Computed values

formula  space group  case  theory  remark  result  lab value
Zn2Ge3O8  C2/m  (100) surface, 9.6 Å film  HSE  -  electron affinity 2.86 eV  -
CsCuBr3  C2221  -  r²SCAN  doubtful: a missing or small moment may come from starting with too little spin, or none  calculated widest gap near the Fermi level 3.161 eV; calculated gap between filled and empty levels 0.352 eV  band gap 1.8 eV (orthorhombic, face-sharing octahedral dimers, powder, 300 K, diffuse reflectance UV-Vis)
TaMo3  P-1  Mo-site Nb (site 3 of 4), 1 of 24 replaced  r²SCAN  -  density of states within about 0.4 eV of the Fermi level 0.473 states/eV per atom  -
Sr2P(11-20) slab  R-3m  slab thickness = 4.5 Å  GGA-PBEsol  -  density of states within about 0.2 eV of the Fermi level 0.641 states/eV per atom  -
MnAl5  P-62m  neutral O interstitial, 36-atom host supercell, Mn-rich regime  r²SCAN  doubtful: the cells may be in different spin or electronic states, so their differences needn't come from the stated change  formation energy -3.27 eV  -
Ba2Sr3In5Sn  P-6m2  neutral Sr vacancy (5-fold site), 33-site supercell, all Δμ = 0 relative to the elemental phases  r²SCAN  -  formation energy 2.09 eV  -
SrCaCuSb  I-4m2  -  LDA (VWN)  -  calculated band gap 0.19 eV  -
Fe6GeSi  P4/mmm  neutral Ge vacancy, simulation box of 32 atoms  SCAN+rVV10  -  density of states within about 0.4 eV of the Fermi level 0.509 states/eV per atom; spin polarisation near the Fermi level -22.54 %; net spin moment of the cell 57.16 μB; largest spin moment on one atom 2.517 μB  -
Pd7Ni  Fm-3m  neutral H interstitial, simulation box of 32 atoms  r²SCAN  -  density of states within about 0.4 eV of the Fermi level 1.195 states/eV per atom; spin polarisation near the Fermi level -43.69 %; largest spin moment on one atom 1.159 μB  -
Sr2PdIn2  C2/m  -  r2SCAN+SOC  doubtful: it includes the strain energy of another functional's geometry  formation energy -0.63 eV per atom  -
Au3Cu  Pm-3m  Cr substituting for Au, 1 in 24  r²SCAN  -  substitution energy -0.11 eV  -
PdNi2B  Cmcm  -  r²SCAN  -  volume 10.3 Å³ per atom  -
GeBiTe3  P-31m  -  r2SCAN+D3(BJ)  -  density 6.474 g/cm³; mean distance to the nearest neighbour 2.670 Å; lattice constant a 7.356 Å; lattice constant c 7.273 Å; mean distance from Ge to its 4 nearest neighbours 2.546 Å  -
TlMnAsI6  P312  (11-20) surface, 7.3 Å film  HSE  -  electron affinity 3.65 eV  -
Zr3TiSi4O16  C2  -  LAK  doubtful: it includes the strain energy of another functional's geometry  energy of mixing from ZrSiO4 and TiSiO4 in the I41/a structure 13.46 meV/atom  -
CoNi3Cu3  R3m  -  MS1  -  density of states within about 0.4 eV of the Fermi level 0.573 states/eV per atom; spin polarisation near the Fermi level -45.23 %; largest spin moment on one atom 1.868 μB  -
Pt3NiO8  R-3m  -  rVV10  -  lowest optical phonon at the zone centre (negative if imaginary) 127.8 cm⁻¹  -
SrHgO2  -  (11-20) surface slab, thickness ≈ 12 Å, Cd substituted for the outermost Hg  PBEsol+D3(BJ)  -  electron affinity 2.37 eV  -
alpha-vanadium pentoxide  -  vanadium-site Cu, 1 of 8 replaced  GGA-PBEsol  -  lattice constant a 3.554 Å; lattice constant b 11.55 Å; lattice constant c 4.226 Å; mean distance from the doped site to its 5 nearest neighbours 1.871 Å; change in volume per atom -2.543 %  -
Ta7V6(10-11) slab  R-3m  slab thickness = 12.9 Å  HSE12  -  density of states within about 0.2 eV of the Fermi level 0.527 states/eV per atom  -
lanthanum sulfide (La2S3)  C2/m  (010) surface plane, slab thickness = 12.6 Å  HISS  -  ionization potential 5.94 eV  -
W2SnS5Te  Cm  sheet, 2 layers  r2SCAN+rVV10  -  calculated smallest direct gap 0.531 eV  -
ScTiIrNi  F-43m  -  MACE-MPA-0 (machine-learned potential)  -  formation energy -0.68 eV per atom  -
SrMg4(110) slab  I4/m  slab thickness = 20.3 Å  r²SCAN  -  density of states within about 0.2 eV of the Fermi level 0.597 states/eV per atom  -
CrCo5Ga4(101) slab  P4/mmm  slab thickness = 8.3 Å  optPBE-vdW  doubtful: it includes the strain energy of another functional's geometry  surface energy 2.31 J/m²  -
Pt5PdCu6  P2/m  (001) surface, 6.5 Å film  vdW-DF2  -  density of states within about 0.2 eV of the Fermi level 0.903 states/eV per atom  -
MgNi6Ga8  R-3  neutral interstitial Ni, simulation box of 30 atoms  r²SCAN  -  density of states within about 0.4 eV of the Fermi level 0.337 states/eV per atom  -
Ta4CoNiAl6  P2/m  -  BEEF-vdW  -  volume 14.8 Å³ per atom  -
Mg6Si3Ge  Amm2  -  r²SCAN  -  volume 19.2 Å³ per atom  -
Sc5GeTe5(100) slab  C2/m  slab thickness = 6.0 Å  GGA-PBEsol  -  work function 4.08 eV  -
AgHgSI  P212121  Br substituting for I, 1 in 8  HSE  -  calculated widest gap near the Fermi level 2.561 eV; calculated gap between filled and empty levels 2.561 eV  -
Cd2HgS2Te(100) slab  Imm2  slab thickness = 12.9 Å  optB86b-vdW  doubtful: it includes the strain energy of another functional's geometry  surface energy 0.38 J/m²  -